Simulation summary

When ordered Sc₀.₈₇₅Ga₀.₁₂₅N in I4/mmm, No. 139 is calculated with HSE06 hybrid DFT, the ΔHf is -1.82 eV per atom. We ran rVV10 on CuC₂NH₂Br in P1̄, No. 2 (-1.2% equibiaxial strain in (010)) and found that its atomic volume is 13.6 Å³/atom. In experiments on unstrained CuC2NH2Br (P-1), the volume is 13.89 Å³/atom (120 K, diffraction). We ran r2SCAN meta-GGA on CdBiS2Br in C2/m and found that its a-axis length is 13.07 Å, its unit-cell edge length b is 4.030 Å, its lattice constant c is 9.653 Å, its mass per unit volume is 6.080 g/cc, its avg. NN distance rNN is 2.648 Å and its angle between the a and c axes of the conventional cell is 91.58 deg. As measured, it has a = 12.977 Å (293.15 K, X-ray diffraction, on the paper's own axes). When ScCuS₂ in P3m1, No. 156 is calculated with HSE06 hybrid DFT, the calculated minimum direct band gap is 2.728 eV. Experiment gives ScCuS2 (P3m1) a smallest direct gap of 2.3 eV (optical absorption).